Simulation summary

Ni₃Zr₂Pb₂O₈ in I4/mmm; DFT (PBE); magnetic moment: 0.08 μB/atom
ZnMnSb₂O₇ in C2; PBEsol+U; magnetic moment: 0.45 μB/atom
PtFe in R3̄m; DFT (PBE); magnetic moment: 1.56 μB/atom [expt.: PtFe (P4/mmm): saturation moment per atom = 1.7 μB (magnetization)]
CrSBr, 2D form, +2.4% uniaxial strain in its plane, at right angles to a shortest lattice vector, other dimensions held; PBEsol+U; magnetic moment: 1.00 μB/atom
Ru₂LaKO₆ in P4/mmm, -3% biaxial strain in the (100) plane; DFT (PBE) (remark: doubtful); magnetic moment: 0.00 μB/atom
PdPt2Ni2 in Imm2, on the lattice of CoPt2Ni2; r²SCAN+rVV10; magnetic moment: 0.55 μB/atom
CoTiVO4 in Imma; r2SCAN meta-GGA; magnetic moment: 0.00 μB/atom
ScTiLa₂O₆ in R3̄; DFT (PBEsol); magnetic moment: 0.10 μB/atom